wurtzite CdO / DFT-HSE06 / theoretical energy gap 1.1 eV; vs experiment: CdO (Fm-3m): optical gap 2.5 eV
As<sub>2</sub>Cd<sub>2</sub>Ge<sub>2</sub>P<sub>2</sub>PbSn [P1, #1], +0.8% isotropic strain within the (100) plane / DFT-r2SCAN (remark: without LO-TO splitting) / maximum zone-center phonon frequency (no LO-TO splitting) 319 cm^-1
FTi [R-3m, #166], pressure: 1.5 GPa / r2SCAN+D3(BJ) / V/N 13 Å^3/atom
CoGa<sub>2</sub>LaZn [I-4m2, #119] / PBEsol+SOC / electronic DOS in a window of about ±0.2 eV centered on the Fermi energy 0.972 states/eV per atom / maximum spin magnetic moment on a single atom 1.137 μB / largest single-atom μ<sub>orb</sub> (magnitude) 0.142 μB
Hf<sub>2</sub>InTi [P4/mmm, #123] / PET-MAD-S 1.6 (machine-learned potential) / bulk modulus 94 GPa
BeO [F-43m, #216], -1% isotropic strain within the (110) plane / SevenNet-0 (machine-learned potential) / V/N 7 Å^3/atom; vs experiment: unstrained BeO (P63mc): volume 6.90 Å³/atom (diffraction)
Al<sub>3</sub>AsPSb [Cm, #8], pressure: 1.5 GPa / DFT-PBEsol / theoretical smallest direct gap 0.708 eV
Ca<sub>2</sub>Rh<sub>2</sub>Zn [Immm, #71] / PET-OMAD-S (machine-learned potential) / lowest zone-centre optic mode frequency (negative when imaginary) 89.27 cm^-1
wolframite NiO<sub>4</sub>W, (001) biaxial strain, ε<sub>∥</sub> = +2%, ε<sub>⊥</sub> = 0 / DFT-HSE06 (remark: not the ground state; without LO-TO splitting) / maximum zone-center phonon frequency (no LO-TO splitting) 892 cm^-1; vs experiment: unstrained NiO4W (wolframite, monoclinic, P2/c): highest zone-centre phonon 891 cm⁻¹ (powder, Raman)
Cl<sub>6</sub>RbSn<sub>2</sub>Tl [R3, #146] / DFT-HSE06 / theoretical energy gap 4.0 eV
In<sub>5</sub>Sb<sub>3</sub>Se<sub>3</sub> [Pmm2, #25] / PET-MAD-S 1.6 (machine-learned potential) / VRH shear modulus G 12.44 GPa / VRH-averaged elastic modulus E 32.21 GPa / ν<sub>H</sub> 0.294 / longitudinal wave velocity of the polycrystalline aggregate 2.864 km/s / shear sound speed (polycrystalline) 1.547 km/s / Debye temperature Θ<sub>D</sub> from the average sound velocity 158.4 K
HgI<sub>4</sub>Mg<sub>2</sub> [R-3m, #166] / rVV10 / bulk modulus 17 GPa